First-principles data

NaLiTa2O6 [R3]
functional: SCAN
remark: doubtful: it includes the strain energy of another functional's geometry
ΔHf: -2.92 eV per atom

rhombohedral Ti₂N₂ClBr [R3m]
functional: PBE+D3(BJ)
hole effective mass mh* harmonically averaged over directions: 0.968 m0

trigonal lutetium fluoride [P3̄m1], Ca_Lu, +1.2% biaxial strain in the (0001) plane, 1/9 doping
functional: DFT-PBE
remark: doubtful
substitutional energy: 5.55 eV

orthorhombic GeSc₂Se₂Te₂(100) surface [Imm2], 8.4 Å thick layer
functional: DFT-PBEsol
ionization energy: 4.55 eV

HfS2, sheet
functional: DFT-PBE
E_vac − E_CBM: 5.22 eV

trigonal NbSiC₂ [P3m1]
functional: DFT-PBE
density of electronic states g(E) within roughly 0.4 eV on either side of the Fermi level: 0.368 states/eV per atom

cubic CsKAgInCl₆ [F4̄3m]
functional: DFT-PBE
electron band mass: 0.27 m0

tetragonal intermetallic CoAgAl₂(110) surface [P4/mmm], 6.0 Å thick layer
functional: DFT (LDA)
remark: doubtful
work function φ: 4.77 eV

rhombohedral HfSiC₂(112̄0) surface [R3m], 9.9 Å thick layer
functional: DFT (r2SCAN)
surface energy: 1.53 J/m²

hexagonal tantalum tungsten nitride (TaWN₂) [P6̄m2]
functional: DFT-PBE
remark: doubtful: it includes the strain energy of another functional's geometry
ΔHf: -0.78 eV per atom

tetragonal Si₂GeC [P4̄m2]
functional: PET-OMat-S (machine-learned potential)
bulk modulus: 114 GPa

rhombohedral copper niobium oxide (CuNbO₃) [R3̄c], (112̄0) surface plane, 5.1 Å thick layer
functional: DFT-PBE
ionization energy: 5.82 eV

orthorhombic molybdenum platinum silicide (MoPt₂Si₃) [Pmc2₁], neutral Va_Mo, periodic cell with 24 atoms
functional: DFT-PBEsol
density of electronic states g(E) within roughly 0.4 eV on either side of the Fermi level: 0.244 states/eV per atom

monoclinic scandium aluminum nitride (Sc₃Al₂N₅) [C2/m]
functional: DFT-PBE
lattice parameter a: 9.627 Å
unit-cell edge length b: 4.415 Å
c lattice constant: 6.791 Å
calculated density: 4.136 g/cm^3
average nearest-neighbor distance: 2.090 Å
β angle of the conventional unit cell: 133.9 deg

trigonal tellurium(101̄1) surface, 19.2 Å thick layer
functional: DFT (r2SCAN)
work function φ: 4.80 eV
observed: Te (P3121): work function = 4.95 eV

InGaN2 [Pmc21], (010) surface, 5.8 Å film
functional: PBE0@PBE
calculated bandgap energy: 2.51 eV
observed: In0.5Ga0.5N (alloy, wurtzite, P63mc): band gap = 1.75 eV (film, 295 K, optical absorption)

orthorhombic intermetallic WMo(010) surface [Cmmm], 6.7 Å thick layer
functional: r2SCAN+rVV10
remark: doubtful: it includes the strain energy of another functional's geometry
surface energy: 3.67 J/m²

trigonal Pb₃S₂Se [P3̄m1], neutral Oᵢ, periodic cell with 36 atoms
functional: DFT-PBEsol
largest displacement of a host atom: 0.466 Å

anti-CdI2-type dititanium oxide(101̄0) surface, 7.7 Å thick layer
functional: DFT (LDA)
remark: doubtful: it includes the strain energy of another functional's geometry
surface energy: 2.99 J/m²

monoclinic TaNbCN [Pm], W_Nb (site 3 of 3), 1/6 substitution
functional: DFT-PBEsol
lattice parameter a: 4.440 Å
unit-cell edge length b: 4.390 Å
c lattice constant: 6.953 Å
mean dopant–neighbour distance over the 6 closest atoms: 2.194 Å
volumetric strain based on volume per atom: -0.384 %

tetragonal intermetallic Mn₂IrAu(110) surface [P4/mmm], 7.9 Å thick layer
functional: DFT-PBEsol
remark: not the ground state
work function φ: 4.77 eV

orthorhombic InGaAsP [Pmm2]
functional: PBE0
calculated max. energy gap near EF: 1.829 eV
calculated E_LUMO − E_HOMO: 1.829 eV

gallium selenide, neutral Va_Ga in a sheet, 36-atom simulation cell, Se-rich chemical potentials
functional: revPBE+D3(BJ)
remark: doubtful: it includes the strain energy of another functional's geometry
ΔEf: 1.18 eV

orthorhombic titanium niobium oxide (TiNbO₄) [Cmmm], (010) surface plane, 13.5 Å thick layer
functional: DFT-PBEsol
density of electronic states g(E) within roughly 0.2 eV on either side of the Fermi level: 0.558 states/eV per atom

W [Im-3m], (110) surface, 13.4 Å film
functional: DFT-PBEsol
work function φ: 4.94 eV
observed: work function = 5.26 eV ((110) face, microstructure of 110 faces, surface ionization of sodium)

Co2GeSi [P21], (001) surface, 4.6 Å film
functional: SevenNet-l3i5 (machine-learned potential)
surface energy: 1.65 J/m²

rhombohedral hafnium zirconium selenide (HfZr₂Se₆) [R3̄], 2D sheet, 2-layer
functional: DFT (LDA)
E_vac − E_CBM: 5.40 eV

Sr2CaO3 [P-3m1], F substituting for O (next to 3 Ca and 3 Sr), under -2.4% of biaxial strain in the (0001) plane ({111} on the underlying cubic axes), 1 in 12
functional: DFT-PBE
remark: doubtful
total magnetic moment per cell: 0.433 μB
maximum local spin moment: 0.020 μB

RuPtCu2Al8 [C222], neutral Al vacancy (next to 11 Al, 2 Cu and 2 Pt), 36-atom cell, from the pure elements
functional: DFT-PBE
remark: doubtful: it includes the strain energy of another functional's geometry
ΔEf: 1.15 eV

α-LiFeO2-type lithium indium oxide(100) surface, 4.3 Å thick layer
functional: HSE06@PBE
calculated bandgap energy: 3.20 eV
observed: bulk LiInO2 (tetragonal, I41/amd): band gap = 4.0 eV (powder, UV-vis diffuse reflectance)

YB6 [Pm-3m], (111) surface, 4.7 Å film
functional: DFT (r2SCAN)
ionization energy: 4.55 eV

trigonal SnSiC₂ [P3m1]
functional: DFT-PBE
calculated min. direct gap: 1.867 eV